Within r²SCAN, GeMoTi₂ [P4/mmm, no. 123] is found to have a reflectance (λ = 450 nm) of 54 %, a reflectance (λ = 550 nm) of 57 %, a reflectance (λ = 633 nm) of 58 % and a reflectance (λ = 650 nm) of 57 %. Within r²SCAN, ordered LaGe₀.₅Si₀.₅ [Cmc2₁, no. 36] is found to have a product of resistivity and electron mean free path along the least favourable axis of 26.5 ×10⁻¹⁶ Ω m². Within r2SCAN+rVV10 shifted to the HSE06 gap, Rb4TeSe [P4/mmm] is found to have a static index of refraction (electronic only) of 1.85, an optical permittivity ε_opt of 3.41, a refractive index n (λ = 589 nm) of 1.96, a Δn (long-wavelength limit) of 0.005, an optical birefringence at 589 nm of 0.007 and an energy at which direct absorption first reaches 1 per micrometre of 2.96 eV. Within r²SCAN, Al₃LaPd₂ [P6/mmm, no. 191] is found to have a volume per atom of 18.6 Å^3/atom. When it is measured, the volume is 18.51 Å³/atom (diffraction). Within r²SCAN, TiIrAu [C2/m] is found to have a volume per atom of 15.8 Å^3/atom. Within r²SCAN, AgCu₂Sc₂ [P4/mbm, no. 127] is found to have a main component Vzz of the EFG tensor at Sc of 1.87 ×10²¹ V/m², an EFG asymmetry parameter η at the Sc site of 1, an absolute value of the nuclear quadrupole coupling constant of scandium of 9.95 MHz, a frequency of the uppermost Sc NQR line of 1.90 MHz, a main component Vzz of the EFG tensor at Cu of 4.64 ×10²¹ V/m² and an EFG asymmetry parameter η at the Cu site of 0.27. Nb4InGeC2 [P-6m2] was studied in r²SCAN, where its volume-specific absorption cross-section σ_abs/V of a small sphere in H₂O (400–700 nm) equals 12 μm²/μm³ and its volume-specific absorption cross-section σ_abs/V of a small sphere in H₂O (700–1350 nm) equals 5.7 μm²/μm³. Co₂PdPt₃ [P4/mmm, no. 123] was studied in r²SCAN, where its volume per atom equals 13.9 Å^3/atom. Within r2SCAN+U, Ra4Mo3O10 [Immm] is found to have a volume per atom of 15.3 Å^3/atom. Within r²SCAN, B₄FeMg [Pbam, no. 55] is found to have an elastic constant C11 of 471 GPa, an elastic constant C12 of 139 GPa, an elastic constant C13 of 65.7 GPa, an elastic constant C22 of 468 GPa, an elastic constant C23 of 69.8 GPa and an elastic constant C33 of 394 GPa. BiCaGdO₆Ra [C2/c, no. 15] was studied in r²SCAN, where its occupation n_6p per Bi atom equals 1.1, its occupied Bi 6p band centre relative to the VBM equals -3.55 eV, its occupation n_2p per O atom equals 5.1 and its occupied O 2p band centre relative to the VBM equals -1.42 eV. Within r²SCAN, Pd2Cu2As [C2/c] is found to have a product of resistivity and electron mean free path along the least favourable axis of 21.1 ×10⁻¹⁶ Ω m². PdTi₃Zn₂ [P4mm, no. 99] was studied in r²SCAN, where its NN Pd–Zn separation equals 2.67 angstrom, its NN Ti–Pd separation equals 2.67 angstrom and its NN Ti–Zn separation equals 2.71 angstrom. As₃La₂PPd₄ [P4̄m2, no. 115] was studied in HSE06, where its calculated Eg equals 0.00 eV. Within r²SCAN, Sb₃SiTi₂ [P4̄m2, no. 115] is found to have a Ti 3d contribution to N(EF) in states per eV per Ti atom of 0.72, a Si 3p contribution to N(EF) in states per eV per Si atom of 0.095, a Sb 5s contribution to N(EF) in states per eV per Sb atom of 0.013 and a Sb 5p contribution to N(EF) in states per eV per Sb atom of 0.14. LiPaRb₂Te₄ [P2/m, no. 10] was studied in r2SCAN+rVV10, where its electron effective mass along b equals 3.5 m_e. ordered Zr₀.₇₅Ti₀.₂₅Bi [Pmmn, no. 59] was studied in r2SCAN+rVV10, where its main component Vzz of the EFG tensor at Ti equals 0.55 ×10²¹ V/m², its EFG asymmetry parameter η at the Ti site equals 0.25, its absolute value of the nuclear quadrupole coupling constant of titanium equals 3.27 MHz and its frequency of the uppermost Ti NQR line equals 0.696 MHz. BrH₂Sc [R3̄m, no. 166] was studied in r2SCAN+rVV10 shifted to the HSE06 gap, where its calculated blueshift of the absorption onset from the bandgap equals 0.21 eV, its energy at which direct absorption first reaches 10 per micrometre equals 1.15 eV, its absorption coefficient at 589 nm from direct transitions equals 11 per μm and its maximum theoretical PV efficiency for a 0.5-micrometer-thick absorber (direct absorption only) equals 24.2 %. CoMg₂O₆W [R3, no. 146] was studied in r2SCAN+U, where its electron effective mass m* equals 2.60 m_e. V3(P2O7)2 [P21/c] was studied in HSE06, where its calculated Eg^dir equals 0.56 eV. Within r2SCAN+rVV10, C11H13CuNO6 [P21] is found to have an occupation n_2p per C atom of 2.6, an occupied C 2p band centre relative to the VBM of -5.27 eV, an occupation n_2p per O atom of 4.8 and an occupied O 2p band centre relative to the VBM of -4.36 eV. Am₂Pd₂Zn [Immm, no. 71] was studied in r²SCAN, where its E_form equals -0.64 eV atom⁻¹. AgFr₂I₆Tl [Fm3̄m, no. 225] was studied in r2SCAN+rVV10, where its calculated SOC-corrected band gap equals 0.00 eV. Within HSE06, AgCd₂GaS₂Se₂ [Pm, no. 6] is found to have a calculated Eg^dir of 0.18 eV, a calculated SOC-corrected band gap of 0.18 eV and a calculated lowest direct energy gap with spin–orbit effects of 0.18 eV. B₂CuRh₃ [C2/m, no. 12] was studied in r²SCAN, where its reflectance (λ = 450 nm) equals 48 %, its reflectance (λ = 550 nm) equals 55 %, its reflectance (λ = 633 nm) equals 58 % and its reflectance (λ = 650 nm) equals 58 %. ordered Ni₃Sn₀.₅Si₀.₅ [P4/mmm, no. 123] was studied in HSE06, where its calculated Eg equals 0.00 eV. Within r2SCAN+rVV10, Ag₂Cl₉PbRb₃ [P3̄m1, no. 164] is found to have a ⟨V_Bader⟩(Rb) of 30.0 Å3, a ⟨V_Bader⟩(Ag) of 16.1 Å3, a ⟨V_Bader⟩(Pb) of 19.5 Å3 and a ⟨V_Bader⟩(Cl) of 31.2 Å3. BaIO₆Pd [C2, no. 5] was studied in r²SCAN, where its size of the spin moment per palladium atom with spin-orbit interaction included equals 0.54 μB. CdCsI₄Rb [P2₁/m, no. 11] was studied in r2SCAN+rVV10, where its volume per atom equals 46.1 Å^3/atom. Within r²SCAN, Ca₃InO [Pm3̄m, no. 221] is found to have a bulk modulus B0 of 54 GPa. EuGe₃I₈ [P3m1, no. 156] was studied in r2SCAN+rVV10, where its NN Ge–I separation equals 3.02 angstrom and its NN Eu–I separation equals 3.18 angstrom. Within r²SCAN, CuPdSc [I4mm, no. 107] is found to have a Sc 3d contribution to N(EF) in states per eV per Sc atom of 0.92, a Pd 4d contribution to N(EF) in states per eV per Pd atom of 0.15 and a Cu 3d contribution to N(EF) in states per eV per Cu atom of 0.051.